{"formula": "CaGa2Li3", "sg": "#63", "case": "spin-orbit: if heavy", "xc": "r²SCAN", "r2SCAN square-wire resistivity ρ (w = 8 nm, T = 300 K, any SOC correction included) [μΩ cm]": 35.8}
{"formula": "α-quartz BeF2", "xc": "r2SCAN+U", "bulk modulus [GPa]": 24, "expt.": "BeF2 (amorphous): bulk modulus 19 GPa (adiabatic)"}
{"formula": "CaSi2O5", "sg": "Pbam", "xc": "an independent-particle absorption spectrum (r2SCAN, shifted to HSE06's gap)", "calculated blueshift of the optical absorption onset from the electronic band gap [eV]": 0.22, "birefringence (λ = 589 nm)": 0.032, "refractive index at a wavelength of 589 nm": 1.77}
{"formula": "Cu4Ga4Ti3", "sg": "#71", "xc": "r²SCAN", "ΔE_f [eV/atom]": -0.29}
{"formula": "A7 P", "sg": "#166", "xc": "r2SCAN+rVV10", "net spin moment [μB/atom]": 0.00}
{"formula": "Cd2S3Zn", "sg": "#44", "xc": "at 0 K, r2SCAN", "max. clamped EO coefficient r_ij [pm/V]": 3.31, "n³r^S/ε in the optimum orientation (ε ∥ applied field) [pm/V]": 4.77, "maximum clamped electro-optic figure of merit n³r [pm/V]": 43.0}
{"formula": "L21 AlCo2Ti", "xc": "r2SCAN+DMFT at 600 K with a fixed double counting", "relative resistivity variation (assumed scattering rate 1/τ → 0.1/τ) [%]": 54}
{"formula": "ScSe2Y", "sg": "#160", "xc": "r²SCAN", "intermediate principal plasma energy normalized to the largest": 1, "solar-weighted absorptance of a planar surface [%]": 49, "visible light transmittance of a film 10 nm thick [%]": 68, "−ε_1/ε_2 at 633 nm": 0.73, "633 nm reflectivity [%]": 51, "polarization-dependent reflectance difference (633 nm) [points]": 18}
{"formula": "AlO3Sc", "sg": "#185", "xc": "HSE", "calculated energy band gap [eV]": 6.34}
{"formula": "GaRhY", "sg": "#62", "xc": "PBEsol with the coupling to phonons", "electronic heat capacity coefficient γ_el [mJ/(mol K²)]": 6.83}
{"formula": "Bi2OS2", "sg": "#12", "xc": "HSE", "calculated energy band gap [eV]": 2.02, "expt.": "Bi2OS2 (P4/nmm): optical gap 0.99 eV (from a Tauc plot that assumes a direct transition, at an unstated temperature, by diffuse reflectance, on a powder)"}
{"formula": "MoB", "sg": "I41/amd", "xc": "r²SCAN", "ρ [g cm⁻³]": 8.61, "energy relative to the most stable decomposition products [meV atom⁻¹]": -107, "cohesive energy [eV/atom]": 6.44, "density of states at the Fermi level [per eV per atom]": 0.31, "expt.": "density 8.77 g/cm³ (α, tetragonal)"}
{"formula": "N2TeTh2", "sg": "#139", "case": "(103) surface plane", "xc": "r²SCAN", "E_surf [J/m²]": 0.88}
{"formula": "Sc2MoO6", "sg": "P42/mnm", "xc": "G₀W₀@r2SCAN", "calculated minimum direct gap minus fundamental gap from G0W0, excluding exciton binding [eV]": 0.00}
{"formula": "Ba3LiO21Ta3Zr5", "sg": "#36", "case": "(310) surface plane", "xc": "r²SCAN", "E_surf [J/m²]": 1.23}
{"formula": "Ga5As3Te3", "sg": "Cm", "xc": "HSE", "calculated minimum direct energy gap [eV]": 0.94}